Simulation summary

Compound & Space group & System & experiment & Theory & Remark & Result \\
\hline
In2AlP3 & P3m1 & - & - & HSEsol & - & calculated smallest direct gap 1.927 eV \\
MgCaZnO3 & P3m1 & - & - & MACE-MPA-0 (machine-learned potential) & without LO-TO splitting & highest zone-center phonon 547 cm⁻¹ \\
Ba4FeNiO8 & Pc & +2.25% isotropic strain within the (001) plane & - & PBE & - & magnetic moment 0.42 μB per atom \\
Ga2AlP3 & P3m1 & strained +3.6% in shear between [11-20] and [1-100] & - & PBE & - & mean distance to the nearest neighbour 2.369 Å; shortest distance from Al to its first shell of neighbours 2.367 Å; longest distance from Al to its first shell of neighbours 2.395 Å \\
HfSi2 & Immm & - & - & PBEsol & - & longitudinal speed of sound in a polycrystal 5.483 km/s; transverse speed of sound in a polycrystal 3.099 km/s; elastic Debye temperature 410.1 K \\
Ti12BCSi4 & P-62m & -0.8% isotropic strain within the (0001) plane & - & SevenNet-l3i5 (machine-learned potential) & - & energy relative to the unstrained cell 1.429 meV/atom; mean in-plane stress, positive in tension -2.000 GPa \\
LaSO & Cmce & - & a = 13.215, b = 5.943, c = 5.938 Å (diffraction, on the paper's own axes) & r²SCAN & - & lattice constant a 13.25 Å; lattice constant b 5.944 Å; lattice constant c 5.939 Å; density 5.309 g/cm³; mean distance to the nearest neighbour 2.289 Å; shortest distance from La to its first shell of neighbours 2.387 Å \\
AlV3O6 & R3 & - & - & PBE & - & magnetic moment 0.60 μB per atom \\